Q: What does r2SCAN+D3(BJ)-ATM give for InAgGeS4 (I-4)?
A: The calculated widest gap near the Fermi level is 2.006 eV and the calculated gap between filled and empty levels is 2.006 eV.

Task: estimate the HSE06 result for substitutional Cu on the Cd site (CuCd) (site 2 of 3) in Zn4Cd3Te7 (R3m) (sublattice concentration 1/9) (remark: doubtful).
Answer: calculated widest gap near the Fermi level 1.468 eV, net spin moment of the cell 0.000 μB and largest spin moment on one atom 0.000 μB

Q: What does HSE06 give for Mg11SbZn6S18 (P1)?
A: The calculated widest gap near the Fermi level is 1.239 eV, the calculated gap between filled and empty levels is 1.239 eV and the largest spin moment on one atom is 0.337 μB.

Q: What does CAM-B3LYP give for substitutional Ge on the Te site (GeTe) in chalcopyrite copper aluminum ditelluride (x_Ge = 25%)?
A: The calculated widest gap near the Fermi level is 3.946 eV and the calculated gap between filled and empty levels is 3.946 eV.
Experiment gives undoped CuAlTe2 (chalcopyrite, I-42d) a band gap of 2.06 eV (300 K).

Task: estimate the HSE06 result for P substituting for Te in Cd4HgSeTe4 (I-4) (1 in 12).
Answer: calculated widest gap near the Fermi level 1.137 eV and calculated gap between filled and empty levels 0.000 eV

Q: What does HSE06 give for substitutional Cd on the In site (CdIn) in wurtzite indium antimonide (P63mc) (x_Cd = 4.17%)?
A: The calculated widest gap near the Fermi level is 0.328 eV and the calculated gap between filled and empty levels is 0.000 eV.
As measured, undoped InSb (zincblende, F-43m) has a band gap of 0.17 eV (300 K).

Task: estimate the PBEsol result for substitutional Zr on the Al site (ZrAl) in zinc-blende aluminum nitride (sublattice concentration 1/27).
Answer: calculated widest gap near the Fermi level 3.078 eV and calculated gap between filled and empty levels 0.000 eV
As measured, undoped AlN (zinc blende, F-43m) has a band gap of 5.34 eV (indirect).

Q: What does DD-RSH-CAM give for Sn4Ge4SSe7 (Pm)?
A: The calculated widest gap near the Fermi level is 0.927 eV and the calculated gap between filled and empty levels is 0.927 eV.

Task: estimate the PBEsol result for Ga7InP2As6 (Cmm2).
Answer: calculated widest gap near the Fermi level 0.525 eV and calculated gap between filled and empty levels 0.525 eV

Task: estimate the B1WC result for MnI4 (P-1) (remark: doubtful).
Answer: calculated widest gap near the Fermi level 0.324 eV and calculated gap between filled and empty levels 0.324 eV

Q: What does PBEsol give for KCNS (Pbcm)?
A: The calculated widest gap near the Fermi level is 3.917 eV and the calculated gap between filled and empty levels is 3.917 eV.

Q: What does HSE06 give for substitutional Br on the Cl site (BrCl) in a sheet of LiO2Cl (sublattice concentration 1/8)?
A: The calculated widest gap near the Fermi level is 4.869 eV and the calculated gap between filled and empty levels is 4.869 eV.

Q: What does PBEsol give for Sb substituting for Sn in SnSi5C6 (P-4m2) (1 in 4)?
A: The calculated widest gap near the Fermi level is 0.976 eV and the calculated gap between filled and empty levels is 0.000 eV.

Task: estimate the r2SCAN-L result for substitutional B on the Al site (BAl) in chalcopyrite copper aluminum disulfide (x_B = 25%).
Answer: calculated widest gap near the Fermi level 2.041 eV and calculated gap between filled and empty levels 2.041 eV
As measured, undoped CuAlS2 (I-42d) has a band gap of 3.46 eV.

Q: What does r2SCAN+D3(BJ)-ATM give for BaCdP2O7 (P-1)?
A: The calculated widest gap near the Fermi level is 4.530 eV and the calculated gap between filled and empty levels is 4.530 eV.

Q: What does PBEsol give for Cd substituting for Ga in a sheet of HgGaTeI (1 in 9)?
A: The calculated widest gap near the Fermi level is 1.061 eV and the calculated gap between filled and empty levels is 0.000 eV.

Q: What does r2SCAN+D4 give for a neutral Ga-site vacancy (VGa) (site 2 of 7) in AlGa7Se8 (P3m1) (48 atoms per supercell)?
A: The calculated widest gap near the Fermi level is 0.528 eV and the calculated gap between filled and empty levels is 0.000 eV.

Task: estimate the DD-r2SCANH result for substitutional Mo on the Mg site (Mo_Mg) in VMgO3 (Cmcm) (x_Mo = 25%) (remark: doubtful).
Answer: calculated widest gap near the Fermi level 2.527 eV

Task: estimate the HSE06 result for α-germanium telluride (R3m) (remark: doubtful).
Answer: calculated widest gap near the Fermi level 0.761 eV and calculated gap between filled and empty levels 0.761 eV
Experiment gives it an optical gap of 0.5 eV.

Q: What does HSE06 give for substitutional Ga on the In site (GaIn) (site 4 of 4) in In2SiO5 (P-1) (sublattice concentration 1/8)?
A: The calculated widest gap near the Fermi level is 4.243 eV and the calculated gap between filled and empty levels is 4.243 eV.

Task: estimate the r2SCAN result for Ga substituting for Cu in CuCNS (P63mc) (1 in 8).
Answer: calculated widest gap near the Fermi level 2.065 eV and calculated gap between filled and empty levels 2.065 eV
Measurements on undoped CuCNS (P63mc) find a band gap of 3.6 eV.

Q: What does HISS give for Ag6SiSO8 (I41/amd) (remark: doubtful)?
A: The calculated widest gap near the Fermi level is 1.728 eV.

Q: What does r2SCAN give for neutral antisite Ti on the Al sublattice (TiAl) (site 2 of 2) in TiAl4GeO10 (Amm2) (48 atoms per supercell)?
A: The calculated widest gap near the Fermi level is 3.401 eV and the calculated gap between filled and empty levels is 0.246 eV.

Task: estimate the HSE06 result for Li substituting for Zn (site 1 of 5) in MgZn5SSe5 (Cm) (1 in 15) (remark: doubtful: a missing or small moment may come from starting with too little spin, or none).
Answer: calculated widest gap near the Fermi level 2.593 eV and calculated gap between filled and empty levels 0.000 eV